Simulation summary

## Y3Zr2Sn3 (P63/mcm), (0001) surface
r2SCAN meta-GGA results
remark: on (0001), C next to Zr, H to Y and Zr
energy of dissociatively adsorbed CH4 with adjacent fragments, using the r²SCAN functional: -0.76 eV

## OsRuTe4 (No. 10), (110) facet
r2SCAN+rVV10 results
surface formation energy: 1.05 J/m²

## NdTl3Se3 (No. 11)
r2SCAN+rVV10 results
formation energy from the elements: -1.07 eV atom⁻¹

## CoSbO4 (No. 113)
r2SCAN+U results
modulus of rigidity (G): 106 GPa
Young's modulus E: 273 GPa

## MoW2S6 (No. 63)
r2SCAN+D4 results
incompressibility: 57 GPa

## Ti15S28 (No. 149), (0001) facet
r2SCAN+rVV10 results
surface formation energy: 0.15 J/m²

## Co10AlB3 (Fm-3m)
r2SCAN meta-GGA results
incompressibility: 223 GPa

## Ti6Ge5 (No. 72)
r2SCAN meta-GGA results
volume: 15.9 Å³/atom
experiment: volume = 16.00 Å³/atom (diffraction)